## Sn2GeSi (P3m1), at 4.5 GPa
GFN1-xTB (tight binding) results
remark: without LO-TO splitting
top zone-centre optical mode: 387 1/cm

## cesium titanium chloride (Cs2TiCl6) (Fm-3m), +2.25% [110]/[001] shear strain
r²SCANh results
calculated direct gap Eg,dir: 3.433 eV

## PbZnNCl (P3m1), under biaxial strain of +1.5% in the (0001) plane
DFT-LDA results
calculated energy band gap: 1.21 eV

## Sn5S2SeTe2 (I4mm)
DFT (PBE) results
remark: doubtful: the gap is so narrow that the bands may be inverted
hole effective mass mh* harmonically averaged over directions: 0.199 m₀

## ZnGaAlO4 (Imma)
r2SCAN meta-GGA results
unit cell dimension a: 5.765 angstrom
b-axis lattice constant: 5.845 angstrom
c: 8.232 angstrom
D_calc: 5.414 g/cm^3
mean nearest-neighbour (NN) spacing: 1.933 angstrom
shortest O nearest-neighbour distance: 1.912 angstrom

## B2 TaMo, +1.8% [001]/[110] shear strain
PET-OMat-S (machine-learned potential) results
min. optical phonon freq. at Γ (imag. as negative): 218.8 1/cm

## Ga2TeS (R-3m)
DFT (PBEsol) results
formation energy from the elements: -0.28 eV/atom

## indium aluminum phosphide (InAl2P3) (I-4m2)
DFT-LDA results
static εr: 11.4

## Ta-Mn-Zn-Al compound TaMnZnAl9 (P-6m2)
SevenNet-0 (machine-learned potential) results
min. optical phonon freq. at Γ (imag. as negative): -53.18 1/cm

## sodium tin oxide (Na4SnO4) (P-1), under uniaxial strain of -4.5% in the [001] direction
DFT (PBEsol) results
calculated direct gap Eg,dir: 2.186 eV

## In2TeSe (P6_3mc)
rev-vdW-DF2 results
remark: without LO-TO splitting
top zone-centre optical mode: 204 1/cm

## Rh-Ag compound RhAg4 (I4/m)
SevenNet-0 (machine-learned potential) results
elastic stiffness constant C44: 35.94 GPa
frequency of the highest optical mode at Γ in the computed cell: 183.4 1/cm
Poisson's ratio (Voigt–Reuss–Hill average): 0.401
polycrystalline longitudinal elastic wave velocity vl: 3.583 km/s
shear sound speed (polycrystalline): 1.456 km/s
Debye temperature from elastic wave velocities: 190.0 K

## H-LaBO3 (P2_1/m), under uniaxial strain of +1% in the [001] direction
DFT (PBE) results
unit cell dimension a: 4.180 angstrom
b-axis lattice constant: 5.128 angstrom
c: 6.493 angstrom
D_calc: 4.982 g/cm^3
mean nearest-neighbour (NN) spacing: 1.588 angstrom
shortest O nearest-neighbour distance: 1.381 angstrom
observed: LaBO3 (P21/m): a = 6.348, b = 5.084, c = 4.186 Å (diffraction, on the paper's own axes); unstrained LaBO3 (high-temperature monoclinic, P21/m): density 5.12 g/cm³ (X-ray density)

## InAlPAs (Pmm2), under biaxial strain of -1.2% in the (001) plane
PBE0 results
calculated energy band gap: 2.29 eV

## AlBN2 (P-4m2)
DFT (PBEsol) results
static εr: 10.3

## scandium gallium aluminum oxide (Sc2GaAlO6) (R3)
r²SCANh results
calculated energy band gap: 5.92 eV